DFT results

cubic beryllium copper oxide (BeCu₃O₄) (P4̄3m) by HSE03+SOC (remark: without LO-TO splitting) -> highest optical phonon frequency at Γ 739 cm⁻¹
hexagonal yttrium ruthenium aluminum antimonide (YRu₃AlSb) (P6̄m2) by DFT-PBEsol -> magnetization M 0.06 μB/atom
orthorhombic gadolinium cobalt lead silicide (GdCoPbSi₂) (Ama2) by DFT-r2SCAN -> mean density of states in a window of roughly ±0.4 eV centred on EF 0.353 states/eV per atom, degree of spin polarisation around EF -0.90 %, largest atomic spin magnetic moment 6.795 μB
Hf2Ti2Mn3Ir (Pmmm), +1.6% biaxial strain in the (100) plane, other dimensions held by DFT-PBEsol -> mean density of states in a window of roughly ±0.2 eV centred on EF 0.800 states/eV per atom, degree of spin polarisation around EF -49.12 %, largest atomic spin magnetic moment 0.664 μB, ΔE vs. the undeformed cell 10.22 meV per atom, mean in-plane stress σ∥ (positive = tensile) 6.738 GPa
Mg2Hg2BeZn3S8 (Pm) by DFT-r2SCAN -> average volume per atom 21.1 A^3/atom
tetragonal S (P4₁2₁2), at a pressure of 4 GPa by vdW-DF-C09 (remark: doubtful) -> mean density of states in a window of roughly ±0.2 eV centred on EF 0.458 states/eV per atom
tetragonal magnesium silver aluminum telluride (Mg₂AgAlTe₄) (I4̄2m) by PET-OMAD-S (machine-learned potential) -> average volume per atom 31.6 A^3/atom
hexagonal Mn₅Ni intermetallic (P6̄2m) by DFT-PBEsol -> average volume per atom 10.3 A^3/atom
trigonal InSiTe₃ (P3̄1m), +4.5% shear, axes [112̄0] and [11̄00] by DFT (LDA) -> E_onset (α = 10 μm⁻¹) 1.216 eV, R(589 nm) 41.93 %, real refractive index (589 nm) 3.995, optical constant k at λ = 589 nm 1.602, real refractive index (193 nm) 0.983, optical constant k at λ = 193 nm 2.320
Sn4STe3 (R3m) by DFT-PBEsol -> calculated VBM–CBM gap 0.00 eV
tetragonal zinc gallium aluminum sulfide (ZnGaAlS₄) (I4̄), under biaxial strain of +1.2% in the (001) plane by DFT-r2SCAN -> hole effective mass (harmonic mean over directions) 0.649 m_0, ΔE vs. the undeformed cell 1.142 meV per atom, mean in-plane stress σ∥ (positive = tensile) 0.792 GPa
triclinic C₁₅H₁₅N₃O₂ (P1̄), at a pressure of 2 GPa by SevenNet-0+D3(BJ) (machine-learned potential) -> average volume per atom 8.0 A^3/atom [observed: C15H15N3O2 (P-1) at ambient pressure: volume 9.46 Å³/atom (120 K, diffraction)]